Task: estimate the G0W0@r2SCAN (with r2SCAN's spin-orbit coupling added) result for the calcium indium antimonide Ca5In2Sb6 [No. 55].
Answer: calculated least direct gap by G0W0 with spin-orbit coupling 0.73 eV and calculated excess of the least direct gap over the band gap by G0W0 with spin-orbit coupling 0.00 eV

Q: What does DFT-r2SCAN give for intermetallic Hf2Pd [No. 140]?
A: The formation energy is -0.4 eV per atom.

Task: estimate the Boltzmann equation in the hybrid HSE06+D3 result for Bi3Te2Se [No. 164] (temperature: 300) (remark: relaxed again to a c axis 7% shorter than its try's).
Answer: mean width of the phonons, as a share of their frequency, at 300 K by the Boltzmann equation in HSE06 1.64 % and share of the lattice thermal conductivity that is tunnelling between modes at 300 K by the Boltzmann equation in HSE06 8.73 %

Q: What does DFT-HSE06 give for Cd2GeO4 (cadmium orthogermanate) [No. 95]?
A: The formation energy is -1.4 eV per atom.

Task: estimate the PBEsol, for the best-conducting or the mean polarisation result for Ti2AlC MAX phase [No. 194] (wavelength: 555, thickness: 200) (remark: above a zero of ε1 at 1.59 eV that is too damped to count).
Answer: energy of the lowest plasmon for the best-conducting or the mean polarisation 16.38 eV

In the lab, Cd0.5Ca0.5O (alloy, Fm-3m) shows an optical gap of 2.83 eV.
Task: estimate the DFT-HSE06 result for CaCdO2 [P4/mmm].
Answer: calculated least direct gap 2.79 eV

Q: What does DFT-r2SCAN give for intermetallic Ba2PdSn6 [No. 38]?
A: The bulk modulus is 43 GPa.

Task: estimate the Boltzmann equation in r2SCAN result for the gadolinium yttrium oxide Gd3YO6 [No. 148] (remark: without scattering by spins).
Answer: ratio of the best direction's lattice thermal conductivity to the worst's at 300 K by the Boltzmann equation in r2SCAN 1.10, lattice thermal conductivity in r2SCAN at 300 K in the worst direction 9.50 W/(m K) and mean lattice thermal conductivity at 300 K by the Boltzmann equation in r2SCAN 10.13 W/(m K)

Task: estimate the Boltzmann equation in the hybrid HSE06 result for ordered Zr0.5Ti0.5F3 [No. 225].
Answer: share of the lattice thermal conductivity that is tunnelling between modes at 300 K by the Boltzmann equation in HSE06 12.60 % and mean width of the phonons, as a share of their frequency, at 300 K by the Boltzmann equation in HSE06 4.96 %

Q: What does Boltzmann transport with scattering in proportion to the density of states (r2SCAN's bands fitted to HSE06's, with spin-orbit coupling) give for ZrOTe [No. 129] (temperature: 900, bands: hse06, doping: 21)?
A: The Seebeck coefficient with 10²¹ electrons per cm³ at 900 K, with scattering in proportion to the density of states is -159 μV/K and the Seebeck coefficient with 10²¹ holes per cm³ at 900 K, with scattering in proportion to the density of states is 63 μV/K.

Q: What does DFT-r2SCAN give for intermetallic HoCd3Pb [No. 74]?
A: The formation energy is -0.3 eV per atom.

Q: What does DFT-r2SCAN give for the (100) surface of CeS [Fm-3m]?
A: The surface energy is 0.7 J/m².

Task: estimate the DFT-r2SCAN result for the lanthanum palladium silicide LaPdSi2 [No. 63].
Answer: London penetration depth without defects in r2SCAN, with any correction for spin-orbit coupling 53 nm, coherence length without defects in r2SCAN, with any correction for spin-orbit coupling 1098 nm, product of λ and the phonons' mean square energy in r2SCAN, with any correction for spin-orbit coupling 224 meV² and logarithmic mean energy of the phonons that couple 17.7 meV

Task: estimate the DFT-PBEsol result for Ti3MoGa2 [P-3m1].
Answer: volume 15 Å³ per atom

Task: estimate the DFT-r2SCAN result for Pr12Ni6Ge [Im-3].
Answer: resistivity at 300 K 249 μΩ cm

Task: estimate the HSE06, on the structure from r2SCAN result for barite-type barium chromate.
Answer: electronic permittivity in HSE06 3.33

Q: What does r2SCAN+U give for the thallium iron oxide TlFeO3 [No. 62]?
A: The bulk modulus is 182 GPa.

Task: estimate the DFT-r2SCAN result for Mn6O11(OH) [No. 9].
Answer: net magnetic moment 0.0 μB per atom

Q: What does r2SCAN+D4 give for an ordered Sb2Te1.5Se1.5(0001) slab [No. 160]?
A: The surface energy is 0.1 J/m².

Task: estimate the HSE06, with a core hole result for Nb2O5 [C2].
Answer: range of the O 1s binding energies over the sites in HSE06 0.26 eV

Task: estimate the DFT-r2SCAN result for intermetallic TiWAu [No. 129].
Answer: volume 16 Å³ per atom

Q: What does r2SCAN+rVV10 give for the indium selenide In3Se2 [No. 166]?
A: The density is 5.83 g/cm³, the energy above competing phases is 140 meV/atom, the cohesive energy is 3.05 eV/atom and the states at Fermi level is 0.27 per eV per atom.

Task: estimate the r2SCAN+rVV10 result for ordered Ga0.75Al0.25Se [No. 186].
Answer: net magnetic moment 0.0 μB per atom

Q: What does DFT-r2SCAN give for the zirconium aluminum nitride Zr5Al3N [No. 193]?
A: The calculated band gap is 0.0 eV.